Formula, Space group, System, Method, Calculated direct band gap [eV], experiment
In3Al3As4P2, Cm, -, GW (G₀W₀@r2SCAN), 1.763, -
RbKSc2P2O, I4mm, on the lattice of RbKSc2As2O, r2SCAN, 0.325, -
TiBr2I2, Cmmm, +1.8% shear strain between [001] and [100], CAM-B3LYP, 4.008, -
Hf2SnSiO8, P2/m, -, TPSS, 2.474, -
Ag4SiGeS6, P1, +2% uniaxial strain along [100], HSE06, 1.907, -
CaPtO3, P6322, -, PBEsol, 2.283, -
selenium (Se), C2221, +1% uniaxial strain along [100], CAM-B3LYP, 4.812, unstrained Se (P3221): smallest direct gap 1.95 eV (at an unstated temperature)
TlSe-type TlInS2, I4/mcm, -, LDA (VWN), 0.729, "TlInS2 (layered, C2/c): smallest direct gap 2.58 eV (10 K, absorption and reflection spectroscopy)"